DFT results

tetragonal ordered ZrSn0.5Si0.5O4 (I-4m2, #119)
functional: PBE
lattice parameter a: 6.803 Å
lattice parameter c: 6.438 Å
ρ_calc: 5.096 g cm⁻³
average nearest-neighbor distance: 1.857 Å
shortest bond length from Sn to its first coordination sphere: 1.934 Å
distance from tin to the furthest atom in its first coordination sphere: 1.934 Å

tetragonal barium hafnium telluride Ba2HfTe4 (I4/mmm, #139)
functional: PBEsol
lattice parameter a: 5.490 Å
lattice parameter c: 17.23 Å
ρ_calc: 6.160 g cm⁻³
average nearest-neighbor distance: 2.957 Å
shortest bond length from Te to its first coordination sphere: 2.745 Å
distance from tellurium to the furthest atom in its first coordination sphere: 2.882 Å

TiTa2NbC4 (P2/m), -0.8% uniaxial strain along [010]
functional: PBE
lattice parameter a: 5.453 Å
b lattice parameter: 3.121 Å
lattice parameter c: 5.460 Å
ρ_calc: 10.44 g cm⁻³
average nearest-neighbor distance: 2.212 Å
shortest bond length from C to its first coordination sphere: 2.205 Å

monoclinic potassium manganese iron fluoride K2MnFeF8 (P21/c, #14)
functional: PBE+U
lattice parameter a: 5.991 Å
b lattice parameter: 7.748 Å
lattice parameter c: 7.746 Å
interaxial angle β in the conventional cell: 90.80 °

monoclinic lanthanum yttrium tantalum oxide LaYTa2O8 (C2, #5), +1.5% biaxial strain in the (001) plane
functional: PBE
lattice parameter a: 7.273 Å
b lattice parameter: 11.49 Å
lattice parameter c: 5.170 Å
ρ_calc: 7.339 g cm⁻³
average nearest-neighbor distance: 1.980 Å
shortest bond length from O to its first coordination sphere: 1.869 Å

rhombohedral ordered LiTa0.5Nb0.5O3 (R3, #146), +2% biaxial strain in the (0001) plane
functional: PBE
lattice parameter a: 5.293 Å
lattice parameter c: 13.81 Å
ρ_calc: 5.705 g cm⁻³
average nearest-neighbor distance: 1.958 Å
shortest bond length from Nb to its first coordination sphere: 1.905 Å
distance from niobium to the furthest atom in its first coordination sphere: 2.130 Å

TiO2 (P3221), +1.6% biaxial strain in the (0001) plane
functional: PBE
lattice parameter a: 5.848 Å
lattice parameter c: 6.190 Å
ρ_calc: 2.170 g cm⁻³
average nearest-neighbor distance: 1.826 Å
shortest bond length from Ti to its first coordination sphere: 1.826 Å
distance from titanium to the furthest atom in its first coordination sphere: 1.826 Å
experimental value: unstrained TiO2 (rutile, P42/mnm): density 4.24 g/cm³ (specific gravity of mineral)

hexagonal yttrium iron cobalt carbide YFeCo3C (P6/mmm, #191)
functional: PBE
lattice parameter a: 5.046 Å
lattice parameter c: 6.631 Å

Cd2HfTiO6 (R3), +1% biaxial strain in the (0001) plane
functional: PBEsol
lattice parameter a: 5.492 Å
lattice parameter c: 13.78 Å
ρ_calc: 7.571 g cm⁻³
average nearest-neighbor distance: 2.030 Å
shortest bond length from Cd to its first coordination sphere: 2.215 Å
distance from cadmium to the furthest atom in its first coordination sphere: 2.499 Å

karrooite (magnesium dititanate) (Cmcm, #63), at 5 GPa
functional: PBEsol
lattice parameter a: 3.706 Å
b lattice parameter: 9.623 Å
lattice parameter c: 9.869 Å
ρ_calc: 3.775 g cm⁻³
average nearest-neighbor distance: 1.875 Å
average Ti-site bond length (6 nearest neighbors): 1.958 Å
experimental value: MgTi2O5 (Cmcm): a = 3.745, b = 9.728, c = 9.99 Å (diffraction, on the paper's own axes); MgTi2O5 (Cmcm) at ambient pressure: density 3.58 g/cm³

pyrochlore cadmium osmate, -1% uniaxial strain along [111]
functional: PBEsol
lattice parameter a: 10.17 Å
ρ_calc: 9.053 g cm⁻³
average nearest-neighbor distance: 2.001 Å
shortest bond length from Cd to its first coordination sphere: 2.191 Å
distance from cadmium to the furthest atom in its first coordination sphere: 2.206 Å
avg. transverse strain εT: 0.284 %
experimental value: unstrained Cd2Os2O7 (pyrochlore, Fd-3m): a = 10.165 Å (single crystal, 295 K, single-crystal X-ray diffraction)

monoclinic ordered PtSSe0.5Te0.5 (Cm, #8), -2% uniaxial strain along [100]
functional: LDA
lattice parameter a: 11.21 Å
b lattice parameter: 3.751 Å
lattice parameter c: 6.432 Å
ρ_calc: 9.699 g cm⁻³
average nearest-neighbor distance: 2.450 Å
shortest bond length from Te to its first coordination sphere: 2.623 Å

HfZrO4 (P21), -0.8% biaxial strain in the (100) plane
functional: PBE
lattice parameter a: 5.196 Å
b lattice parameter: 5.176 Å
lattice parameter c: 5.309 Å
ρ_calc: 7.874 g cm⁻³
average nearest-neighbor distance: 2.083 Å
shortest bond length from Hf to its first coordination sphere: 2.042 Å

rhombohedral Si2C3 (R3m, #160), at 3 GPa
functional: r²SCAN+rVV10
lattice parameter a: 2.780 Å
lattice parameter c: 41.66 Å
ρ_calc: 3.294 g cm⁻³
average nearest-neighbor distance: 1.733 Å
shortest bond length from Si to its first coordination sphere: 1.766 Å
distance from silicon to the furthest atom in its first coordination sphere: 2.369 Å

hexagonal ordered W0.5Mo0.5Se2 (P-6m2, #187)
functional: rev-vdW-DF2
lattice parameter a: 3.303 Å
lattice parameter c: 13.06 Å
ρ_calc: 8.018 g cm⁻³
average nearest-neighbor distance: 2.543 Å
shortest bond length from Mo to its first coordination sphere: 2.539 Å
distance from molybdenum to the furthest atom in its first coordination sphere: 2.539 Å

rhombohedral gallium telluride Ga7Te10 (R32, #155), +1% biaxial strain in the (0001) plane
functional: PBE
lattice parameter a: 14.86 Å
lattice parameter c: 18.10 Å
ρ_calc: 5.078 g cm⁻³
average nearest-neighbor distance: 2.636 Å
shortest bond length from Te to its first coordination sphere: 2.586 Å
distance from tellurium to the furthest atom in its first coordination sphere: 2.724 Å
experimental value: unstrained Ga7Te10 (R32): a = 14.323, c = 17.855 Å (diffraction)

monoclinic thallous carbonate (C2/m, #12), +4.5% biaxial strain in the (010) plane
functional: r2SCAN
lattice parameter a: 11.52 Å
b lattice parameter: 5.357 Å
lattice parameter c: 7.231 Å
ρ_calc: 7.087 g cm⁻³
average nearest-neighbor distance: 1.778 Å
shortest bond length from C to its first coordination sphere: 1.295 Å
experimental value: unstrained Tl2CO3 (monoclinic, C2/m): density 7.11 g/cm³ (298 K)

monoclinic ordered In0.5Sc0.25Al0.25N (Pm, #6), +1% biaxial strain in the (100) plane
functional: PBEsol
lattice parameter a: 5.831 Å
b lattice parameter: 3.418 Å
lattice parameter c: 5.991 Å
ρ_calc: 5.300 g cm⁻³
average nearest-neighbor distance: 2.007 Å
shortest bond length from Al to its first coordination sphere: 1.908 Å

orthorhombic tantalum(V) oxide (Cmmm, #65), +0.8% uniaxial strain along [010]
functional: PBEsol
lattice parameter a: 3.831 Å
b lattice parameter: 13.12 Å
lattice parameter c: 3.868 Å
ρ_calc: 7.549 g cm⁻³
average nearest-neighbor distance: 1.939 Å
shortest bond length from O to its first coordination sphere: 1.910 Å
experimental value: unstrained Ta2O5 (phase not stated): density 8.2 g/cm³ (printed as specific gravity)

orthorhombic ordered FeSe0.75Te0.25 (Pmm2, #25)
functional: PBEsol
lattice parameter a: 3.800 Å
b lattice parameter: 4.907 Å
lattice parameter c: 6.590 Å
ρ_calc: 7.944 g cm⁻³
average nearest-neighbor distance: 2.444 Å
shortest bond length from Fe to its first coordination sphere: 2.383 Å

cubic indium(III) nitride
functional: PBEsol
lattice parameter a: 4.978 Å
ρ_calc: 6.937 g cm⁻³
average nearest-neighbor distance: 2.156 Å
experimental value: a = 4.98 Å (cubic, 300 K), density 6.97 g/cm³ (cubic, X-ray)

trigonal ordered GaTe0.25Se0.5S0.25 (P3m1, #156)
functional: PBE+D3(BJ)
lattice parameter a: 3.809 Å
lattice parameter c: 15.96 Å
ρ_calc: 4.940 g cm⁻³
average nearest-neighbor distance: 2.467 Å

Fe3Co2Pd5 (C2/m), +1.6% biaxial strain in the (100) plane
functional: PBE
lattice parameter a: 13.54 Å
b lattice parameter: 3.854 Å
lattice parameter c: 5.454 Å
ρ_calc: 9.753 g cm⁻³
average nearest-neighbor distance: 2.639 Å
shortest bond length from Co to its first coordination sphere: 2.645 Å

monoclinic ordered Sn0.4Ge0.6Te (Cm, #8)
functional: PBE
lattice parameter a: 14.53 Å
b lattice parameter: 4.333 Å
lattice parameter c: 11.10 Å
ρ_calc: 6.039 g cm⁻³
average nearest-neighbor distance: 2.921 Å
interaxial angle β in the conventional cell: 120.6 °